crystal, symmetry, system, functional, remark, calculated electronic band gap [eV], measured
KMg4PAs2, #123, under an applied pressure of 1 GPa, GGA-PBEsol, -, 1.0, -
bromine, #12, -, r2SCAN+rVV10, -, 0.5, -
Eu-Cu-Au-Sn compound Eu2CuAu3Sn4, #21, same cell size and shape as Eu2CuAu3Ge4, r²SCAN, -, 0.0, -
calcium iridium indium germanide (Ca2Ir4InGe3), #115, under uniaxial strain of -2.4% in the [001] direction, HISS, -, 0.0, -
Li2AuTaSe2S2, #42, same cell size and shape as Li2AgTaSe2S2, evGW@r2SCAN, -, 1.8, -
TaCo2, Fd-3m, "-4.5% uniaxial strain along [111], other dimensions held", PBEsol+DMFT, -, 0.0, -
Ti-Cu compound Ti2Cu3, #139, "[001], [100] shear strain component = +0.75%", HISS, -, 0.0, -
ytterbium nickel germanide (YbNi2Ge2), #139, under uniaxial strain of -1.5% in the [001] direction, r²SCAN, 4f levels left out, 0.0, "unstrained YbNi2Ge2 (I4/mmm): band gap 0 eV (a metal, no gap)"
calcium copper oxide (CaCuO2), #123, "[001], [100] shear strain component = +1.8%", LAK, -, 0.0, unstrained CaCuO2 (P4/mmm): band gap 1.5 eV
calcium lanthanum iron germanide (CaLaFe4Ge4), #123, same cell size and shape as CaLaRu4Ge4, optB86b-vdW+SOC, -, 0.0, -
yttrium scandium gallium nitride (Y2ScGaN4), #12, same cell size and shape as Y2ScInN4, LDA, -, 0.5, -
silicon-III, -, under uniaxial strain of +2.4% in the [001] direction, GFN1-xTB (tight binding), -, 0.0, unstrained Si (Ia-3): band gap 0.03 eV (far-infrared transmission)
GeSn2Zn3O6, #99, under an applied pressure of 1 GPa, DD-r2SCANH, -, 2.6, -
Cu3AgZn2Si2Te8, C2, "+1% biaxial strain in the (010) plane, other dimensions held", GGA-PBEsol, doubtful: the gap is so narrow that the bands may be crossed or inverted, 0.1, -
HfCuSn, P-62m, -, r²SCAN, -, 0.0, -
lanthanum ruthenium boride (LaRu3B2), #191, -, PBEsol+SOC, -, 0.0, -
Au3SbO6, Cmmm, -, MS-B86bl, -, 0.0, -
SrCaMg4Al4N8, P1, +2.25% biaxial strain in the (001) plane, vdW-DF2, -, 2.2, -
Ce-Ni compound CeNi, #221, -, OFR2, -, 0.0, "CeNi (Cmcm): band gap 0 eV (a metal, no gap)"
RhBO3, R-3c, -, HSE06, -, 3.2, -
TiCo2Si6, P-3m1, -, HSE06, -, 0.0, -
magnesium vanadium oxide (Mg2V3O8), #12, "+3% (001) biaxial strain, out-of-plane dimension fixed", HSE06, -, 2.1, -
zirconium zinc silicide (Zr3Zn4Si2), #189, -, HSEsol+SOC, -, 0.0, -
β-cobalt tetraborate, -, alternating spin-up and spin-down (001) planes, r²SCAN, doubtful, 2.1, -